Calculations on Cd-site In in spinel CdCr2O4 [#227] (1 of 4 replaced) with r2SCAN meta-GGA (remark: doubtful: the moment doesn't fit the electron count, so bands are partly filled on this k-mesh) yield a computed widest gap near the Fermi level of 1.522 eV and a computed gap between filled and empty levels of 0.000 eV. With HSE03, we obtain for a neutral missing O atom (4-fold site) in monoclinic Ba2LaNbO6 [#12] (40-atom supercell) a computed widest gap near the Fermi level of 3.207 eV and a computed gap between filled and empty levels of 0.000 eV. Calculations on neutral Al on the As site in CuAu-ordered In0.5Al0.5As [#115] (32-atom supercell) with vdW-DF2 yield a computed widest gap near the Fermi level of 0.294 eV and a computed gap between filled and empty levels of 0.000 eV. Calculations on a neutral missing Mg atom (4-fold site) in hexagonal Mg2Sn3O8 [#186] (26-atom supercell) with PBE+D3 yield a computed widest gap near the Fermi level of 1.801 eV and a computed gap between filled and empty levels of 0.240 eV. Calculations on S substituting for Se in Mo2SeTe3 [P3m1] (1 in 4) with rSCAN yield a computed widest gap near the Fermi level of 0.580 eV and a computed gap between filled and empty levels of 0.580 eV. Calculations on Be-site Al in alpha-quartz BeF2 (1 of 9 replaced) with r2SCAN meta-GGA yield a computed widest gap near the Fermi level of 5.638 eV and a computed gap between filled and empty levels of 1.896 eV. With DFT (PBEsol), we obtain for Sn3PtS7Se [R3m] a computed widest gap near the Fermi level of 0.703 eV and a computed gap between filled and empty levels of 0.703 eV. In experiments on undoped TlInS2 (C2/c), the band gap is 2.2 eV (indirect). With DFT (PBEsol), we obtain for a neutral missing In atom in TlInS2-II (28-atom supercell) a computed widest gap near the Fermi level of 0.687 eV and a computed gap between filled and empty levels of 0.000 eV. Experiment gives MgCr2O4 (Fd-3m) a band gap of 3.1 eV (nanostructure). With r2SCAN meta-GGA, we obtain for a neutral missing Cr atom in tetragonal MgCr2O4 [#141] (28-atom supercell) a computed widest gap near the Fermi level of 1.149 eV and a computed gap between filled and empty levels of 0.208 eV. With r2SCAN meta-GGA, we obtain for As-site Ge in tetragonal Ga3As2P [#119] (1 of 10 replaced) a computed widest gap near the Fermi level of 1.302 eV and a computed gap between filled and empty levels of 0.000 eV. Calculations on Ge substituting for Sb in AlGa3Sb4 [P-43m] (12.5% Ge) with PBE+D3(BJ) yield a computed widest gap near the Fermi level of 0.406 eV and a computed gap between filled and empty levels of 0.000 eV. When Mg0.5Zn0.5O (alloy, P63mc) is measured, the band gap is 4.5 eV (film). Calculations on O-site N (next to 3 Mg and 1 Zn) in trigonal ordered Mg0.5Zn0.5O [#156] (1 of 16 replaced) with HSE06 hybrid DFT yield a computed widest gap near the Fermi level of 2.137 eV, a computed gap between filled and empty levels of 0.000 eV, a net spin moment of the cell of 1 μB and a largest spin moment on one atom of 0.564 μB.